Computed values

## WC-type RuB
r²SCAN results
lattice constant a: 2.860 Å
lattice constant c: 2.847 Å
measured: a = 2.851, c = 2.855 Å (experimental value quoted from the source's ref. 10)

## MgZr3N4 in I4/mmm, P substituting for N (next to 2 Mg and 4 Zr), 1 in 20
r²SCAN results
lattice constant a: 4.562 Å
lattice constant c: 9.235 Å
mean distance from the doped site to its 6 nearest neighbours: 2.442 Å
change in volume per atom: 2.890 %

## Heusler NdCu₂In
GGA-PBEsol results
lattice constant a: 6.650 Å
density: 8.722 g/cm³
mean distance to the nearest neighbour: 2.880 Å
shortest distance between two atoms: 2.880 Å
measured: a = 6.736 Å

## Rh₃IrGe₄ in #6
r²SCAN results
lattice constant a: 5.644 Å
lattice constant b: 3.375 Å
lattice constant c: 6.391 Å